First-principles data

When trigonal CSi₅ (#156) is calculated with GGA-PBE, the lattice parameter a is 3.609 Å and the cell parameter along the c axis is 9.020 Å.
When rhombohedral Al₄CuNi₃ (#166) is calculated with GGA-PBEsol, the density of electronic states g(E) within roughly 0.4 eV on either side of the Fermi level is 0.330 states/eV per atom.
When hexagonal GaAs (#194) is calculated with GGA-PBE, the volume is 19.9 A^3/atom. In the lab, GaAs (F-43m) shows a volume of 22.59 Å³/atom (diffraction).
We ran PET-OMat-S (machine-learned potential) on Fe2MoNi2 (C2/m) and found that its E_form is 0.07 eV atom⁻¹.